First-principles data

With GGA-PBE, we obtain for zinc-blende ZrC (space group F-43m, cubic) a crystal density of 5.227 g/cm³, a mean nearest-neighbor separation of 2.200 Å, an a of 5.081 Å and a ⟨d⟩ from the Zr site to its 4 NNs of 2.200 Å. In experiments on ZrC (Fm-3m), the density is 6.51 g/cm³. Calculations on LaTaO4 (space group P-4m2) with rSCAN yield an electron effective mass m* of 0.85 mₑ. Calculations on ScInN2 (space group R-3m, rhombohedral) with LDA (remark: without LO-TO splitting) yield a top zone-centre optical mode of 594 cm^-1. Calculations on Cu2ZnSnO4 (space group P-3m1) with r²SCAN yield a magnetization M of 0.07 Bohr magnetons per atom. Calculations on Co2Ni3Si10 (space group C2/m, monoclinic) (ε_biax = +1% in the (001) plane) with GGA-PBE yield a V/N of 13.2 Å³ per atom. Calculations on CoNi3Ge2Si2 (space group Pmm2, orthorhombic) with r²SCAN (remark: doubtful: the k-mesh, or the interpolation on it, may be too coarse) yield an a of 3.092 Å and a lattice parameter b of 3.283 Å. Calculations on Al8C5 (space group R-3m, rhombohedral) with SevenNet-l3i5 (machine-learned potential) yield a V/N of 13.1 Å³ per atom. With GGA-PBEsol, we obtain for Ru2GeSi (space group Pmn21, orthorhombic) (ε_biax = -1% in the (001) plane) a N(E) within ~0.2 eV of EF of 0.710 states/eV per atom, a strain energy per atom of 3.303 meV/atom and a mean biaxial stress (tension positive) of -3.659 GPa. Calculations on Li2Cu2WS4 (space group I-42m, tetragonal) with GGA-PBE yield a crystal density of 4.561 g/cm³, a mean nearest-neighbor separation of 2.347 Å, an a of 5.758 Å, a c-axis lattice parameter of 9.950 Å and a ⟨d⟩ from the W site to its 4 NNs of 2.307 Å. Calculations on MgBeO2 (space group P3m1, trigonal) with GGA-PBEsol yield a c33 of 300.0 GPa, a c44 of 46.46 GPa, a νH of 0.341, a longitudinal sound velocity vl (polycrystalline) of 8.799 km s⁻¹, a shear sound speed (polycrystalline) of 4.317 km s⁻¹ and a θD^el of 683.4 K. Calculations on Ag3BSe3 (space group R-3c, rhombohedral) with mBJ yield a calculated Eg (direct) of 1.144 eV. Calculations on Mg2TiO4 (space group P4122) (-4.5% biaxial strain in the (001) plane, other dimensions held) with GGA-PBE yield a directionally averaged hole effective mass (harmonic mean) of 1.764 mₑ. Calculations on Cd4HgTe5 (space group R3m, rhombohedral) with GGA-PBE (remark: doubtful: the gap is so narrow that the bands may be inverted) yield a directionally averaged hole effective mass (harmonic mean) of 0.076 mₑ. With LDA, we obtain for GeSi2C2Sn (space group Imm2, orthorhombic) a V/N of 14.6 Å³ per atom. With PET-OMat-S (machine-learned potential), we obtain for Re3B (space group Cmcm, orthorhombic) a V/N of 12.6 Å³ per atom. In the lab, it shows a volume of 12.21 Å³/atom (diffraction). With CHGNet 0.3.0 (machine-learned potential), we obtain for WTiO4 (space group Cmmm, orthorhombic) (ε_biax = +1% in the (010) plane) (remark: doubtful: it relaxed to a cell whose proportions differ from the given one's by over 8%) a strain energy per atom of 2.033 meV/atom and a mean biaxial stress (tension positive) of 2.861 GPa.